Calculated properties

Within MACE-MPA-0 (machine-learned potential), ordered TiSi0.625Ge0.375 in Cm, No. 8 is found to have a frequency of the lowest Γ-point optical mode (negative values denote imaginary frequencies) of -107.0 cm⁻¹.
Within PET-OMAD-S (machine-learned potential), CuPt-ordered InP0.5As0.5 (uniaxial strain ∥ [0001]: +0.5%) is found to have a frequency of the lowest Γ-point optical mode (negative values denote imaginary frequencies) of 47.84 cm⁻¹.
Pb2SnTiO6 in P4mm, No. 99 was studied in SevenNet-0 (machine-learned potential), where its frequency of the lowest Γ-point optical mode (negative values denote imaginary frequencies) equals 29.19 cm⁻¹.
SiC7 in P-43m (+2.4% biaxial strain in the (001) plane) was studied in DFT (PBEsol), where its frequency of the lowest Γ-point optical mode (negative values denote imaginary frequencies) equals 513.8 cm⁻¹.
Within DFT-LDA, CuAlTe2 in P3m1, No. 156 ((0001) in-plane biaxial strain of +1%, no out-of-plane cell relaxation) is found to have a frequency of the lowest Γ-point optical mode (negative values denote imaginary frequencies) of 31.93 cm⁻¹.
ZnSiN2 in R3m, No. 160 (-0.8% equibiaxial strain in (0001)) was studied in PET-MAD-S 1.6 (machine-learned potential), where its frequency of the lowest Γ-point optical mode (negative values denote imaginary frequencies) equals 180.1 cm⁻¹.
A 2D slab of ordered W0.5Mo0.5S2 (strained +0.75% along both in-plane axes) was studied in Stillinger-Weber (force field), where its frequency of the lowest Γ-point optical mode (negative values denote imaginary frequencies) equals 141.0 cm⁻¹.
NiSi3P4 in I-42m, No. 121 (at a pressure of 2 GPa) was studied in r2SCAN meta-GGA, where its frequency of the lowest Γ-point optical mode (negative values denote imaginary frequencies) equals 146.6 cm⁻¹.
NbH in I4/mmm, No. 139 (-1.5% equibiaxial strain in (001)) was studied in DFT (PBEsol), where its frequency of the lowest Γ-point optical mode (negative values denote imaginary frequencies) equals 493.6 cm⁻¹.
GdN in Fm-3m (-1% biaxial strain in the (110) plane) was studied in PET-OMat-S (machine-learned potential), where its frequency of the lowest Γ-point optical mode (negative values denote imaginary frequencies) equals 52.98 cm⁻¹.
GeSi2 in C2/m, No. 12 (+3% equibiaxial strain in (001)) was studied in GFN1-xTB (tight binding), where its frequency of the lowest Γ-point optical mode (negative values denote imaginary frequencies) equals 91.21 cm⁻¹.
CdZnSe2 in P3m1 was studied in PET-OMat-S (machine-learned potential), where its frequency of the lowest Γ-point optical mode (negative values denote imaginary frequencies) equals 42.27 cm⁻¹.
BAlP2 in P-4m2, No. 115 (under +1.5% shear between [110] and [001]) was studied in PET-OMat-S (machine-learned potential), where its frequency of the lowest Γ-point optical mode (negative values denote imaginary frequencies) equals 200.5 cm⁻¹.
Bi2OSI2 in P-4m2, No. 115 was studied in MACE-MPA-0+D3(BJ) (machine-learned potential), where its frequency of the lowest Γ-point optical mode (negative values denote imaginary frequencies) equals -96.00 cm⁻¹.
Within PBEsol+D3, Te-I (+0.5% equibiaxial strain in (10-10)) is found to have a frequency of the lowest Γ-point optical mode (negative values denote imaginary frequencies) of 69.37 cm⁻¹.
LaSc in P4/mmm, No. 123 (-1% equibiaxial strain in (001)) was studied in PET-OMat-S (machine-learned potential), where its frequency of the lowest Γ-point optical mode (negative values denote imaginary frequencies) equals 149.3 cm⁻¹.
Within DFT (PBEsol), ordered NiGe0.25Si0.75 in R3, No. 146 is found to have a frequency of the lowest Γ-point optical mode (negative values denote imaginary frequencies) of 106.8 cm⁻¹.
Within PBEsol+D3, trigonal Se in P3221 (-0.8% biaxial strain in the (0001) plane) is found to have a frequency of the lowest Γ-point optical mode (negative values denote imaginary frequencies) of 138.3 cm⁻¹.
GeC in P63/mmc (at 0.5 GPa) was studied in r²SCAN+D3(BJ) (remark: doubtful), where its frequency of the lowest Γ-point optical mode (negative values denote imaginary frequencies) equals 49.11 cm⁻¹.
Within MACE-MPA-0 (machine-learned potential), cuprite Cu2O (uniaxial strain ∥ [110]: +4.5%, transverse dimensions constant) is found to have a frequency of the lowest Γ-point optical mode (negative values denote imaginary frequencies) of 52.91 cm⁻¹.
Within SevenNet-0 (machine-learned potential), Sn4CdS5 in I-4m2, No. 119 is found to have a frequency of the lowest Γ-point optical mode (negative values denote imaginary frequencies) of -77.79 cm⁻¹.
moncheite (PtTe2) (-0.5% equibiaxial strain in (10-10)) was studied in DFT (PBE), where its frequency of the lowest Γ-point optical mode (negative values denote imaginary frequencies) equals 100.6 cm⁻¹.
ordered GaP0.75As0.25 in Amm2, No. 38 (at a pressure of 3 GPa) was studied in DFT (PBE), where its frequency of the lowest Γ-point optical mode (negative values denote imaginary frequencies) equals 64.62 cm⁻¹, its average high-frequency dielectric constant equals 10.97 and its isotropically averaged refractive index n(λ → ∞) equals 3.312.
Within DFT (PBEsol), ordered Ga0.25Al0.75N in P-43m, No. 215 is found to have a frequency of the lowest Γ-point optical mode (negative values denote imaginary frequencies) of 242.7 cm⁻¹, an average high-frequency dielectric constant of 4.922, an isotropically averaged refractive index n(λ → ∞) of 2.219 and a birefringence n∥ − n⊥ relative to the optic axis of 0.000.
TlAlPAs in P3m1, No. 156 was studied in PET-OMat-S (machine-learned potential), where its frequency of the lowest Γ-point optical mode (negative values denote imaginary frequencies) equals 53.79 cm⁻¹.
Within PET-MAD-S 1.6 (machine-learned potential), ordered K0.6Na0.4Br in I4/mmm, No. 139 is found to have a frequency of the lowest Γ-point optical mode (negative values denote imaginary frequencies) of 28.65 cm⁻¹.
ordered HgSe0.5Te0.5 in P3m1, No. 156 was studied in AM05, where its frequency of the lowest Γ-point optical mode (negative values denote imaginary frequencies) equals 16.66 cm⁻¹.
Within DFT (PBE), cubic AlP (uniaxial strain ∥ [001]: -1.5%) is found to have a frequency of the lowest Γ-point optical mode (negative values denote imaginary frequencies) of 427.3 cm⁻¹, an average high-frequency dielectric constant of 8.139, an isotropically averaged refractive index n(λ → ∞) of 2.853 and a birefringence n∥ − n⊥ relative to the optic axis of -0.018. Experiment gives unstrained AlP (F-43m) an electronic permittivity of 7.54. Experiment gives unstrained AlP (zincblende, F-43m) a refractive index of 3 (at 500 nm).
Within Tersoff (force field), B4 ZnO (+1.5% equibiaxial strain in (0001)) is found to have a frequency of the lowest Γ-point optical mode (negative values denote imaginary frequencies) of 159.9 cm⁻¹.
Within SevenNet-0 (machine-learned potential), TiCu in C2/m, No. 12 is found to have a frequency of the lowest Γ-point optical mode (negative values denote imaginary frequencies) of 25.56 cm⁻¹.
hcp Fe in P63/mmc, No. 194 was studied in EAM (force field), where its frequency of the lowest Γ-point optical mode (negative values denote imaginary frequencies) equals 99.50 cm⁻¹.
Within r2SCAN meta-GGA, TiSiO4 in Cmmm, No. 65 is found to have a frequency of the lowest Γ-point optical mode (negative values denote imaginary frequencies) of 120.5 cm⁻¹.